Simulation summary

## AlGa2PAs2 (I-4m2, #119), ε_biax = +2% in the (001) plane
r2SCAN meta-GGA results
volume: 22.6 Å³ per atom

## GeSi3 (Fmm2), -1.5% uniaxial strain along [001]
SevenNet-l3i5 (machine-learned potential) results
volume: 22.2 Å³ per atom

## Sn2SiGe3 (Imm2, #44)
DFT-LDA results
volume: 24.9 Å³ per atom

## GaAl3Sb2As2 (Cmm2, #35), ε_biax = +1.2% in the (001) plane
GGA-PBEsol results
volume: 26.2 Å³ per atom

## SiC (silicon carbide) (P63/mmc, #194)
r2SCAN+D3(BJ) results
volume: 16.1 Å³ per atom
lab value: SiC (R3m): volume 10.33 Å³/atom (diffraction)

## Fe6Co5Ni (Cmmm), -1% biaxial strain in the (100) plane
PET-OMat-S (machine-learned potential) results
volume: 11.4 Å³ per atom

## Sn2SeTe (R-3m, #166)
GGA-PBE results
volume: 30.3 Å³ per atom

## Co2PGe (P-6m2)
PET-OMat-S (machine-learned potential) results
volume: 12.8 Å³ per atom

## vacancy-ordered double perovskite rubidium hexachlorostannate, +1.5% strain applied along the [110] axis
MACE-MPA-0 (machine-learned potential) results
volume: 31.8 Å³ per atom
lab value: unstrained Rb2SnCl6 (Fm-3m): volume 28.94 Å³/atom (diffraction)

## Cu2CaSi2 (I4/mmm, #139)
PET-OMat-S (machine-learned potential) results
volume: 16.3 Å³ per atom
lab value: volume 16.32 Å³/atom (diffraction)

## NbTiN2 (P4/mmm, #123), +1% strain applied along the [110] axis
GGA-PBE results
volume: 10.3 Å³ per atom

## rock salt vanadium nitride (Fm-3m, #225)
GGA-PBEsol results
volume: 8.5 Å³ per atom
lab value: volume 8.79 Å³/atom (diffraction)